DFT results

When GaAlO₃ [R3c] (at 10 GPa) is calculated with HSE06@PBE, the calculated lowest direct bandgap is 6.248 eV. In experiments on GaAlO3 (alloy, R-3c), the band gap is 6.45 eV (film, XPS energy-loss onset). We ran hybrid DFT (HSE06) on AlB3N4 [C2/m] and found that its calculated lowest direct bandgap is 4.013 eV. When Zr₃GeO₈ [I4̄2m] is calculated with TPSS, the calculated lowest direct bandgap is 4.293 eV. We ran DFT-PBEsol on GaAlAsSb [R3m] and found that its calculated lowest direct bandgap is 0.385 eV. We ran HSEsol on SnSiGe₂ [P4̄m2] and found that its calculated lowest direct bandgap is 0.365 eV. We ran PBE0@PBE on HfGeO4 [P-421m] and found that its calculated lowest direct bandgap is 5.119 eV. When cubic strontium hafnium oxide is calculated with BLYP, the calculated lowest direct bandgap is 4.113 eV. When SrHfO3 (Pnma) is measured, the band gap is 6.1 eV (film, spectroscopic ellipsometry). When yttrium orthotantalate [P4̄m2] (at 9 GPa) is calculated with HSE06@PBE, the calculated lowest direct bandgap is 4.785 eV. Experiment gives YTaO4 (C2/c) at ambient pressure a band gap of 5.0 eV (transmittance). When MgCd2HgSe4 [Cm] is calculated with PBE+D3(BJ), the calculated lowest direct bandgap is 0.574 eV. We ran GW (G0W0 from PBEsol) on In₂SeS [R3m] and found that its calculated lowest direct bandgap is 1.131 eV. We ran DFT (LDA) on divanadium pentoxide [Pmmn] (+1% uniaxial strain along [100]) and found that its calculated lowest direct bandgap is 1.755 eV. Experiment gives unstrained V2O5 (Pmmn) a smallest direct gap of 2.3 eV (powder, diffuse reflectance). When In₄Te₂SeS [P3m1] is calculated with vdW-DF-C09, the calculated lowest direct bandgap is 0.159 eV. When In₂PSb [P4̄m2] is calculated with PBE0, the calculated lowest direct bandgap is 0.845 eV. We ran DFT-PBEsol on Cs₂LiScCl₆ [R3̄m] and found that its calculated lowest direct bandgap is 3.843 eV. When GST225 [Cm] is calculated with DFT (r2SCAN) (remark: doubtful: the gap is so narrow that the bands may be crossed or inverted), the calculated lowest direct bandgap is 0.139 eV. When Ge2Sb2Te5 (hexagonal, P-3m1) is measured, the optical gap is 0.5 eV. When SiGe [Pm] (-2% uniaxial strain along [001]) is calculated with DFT-PBEsol, the calculated lowest direct bandgap is 0.271 eV.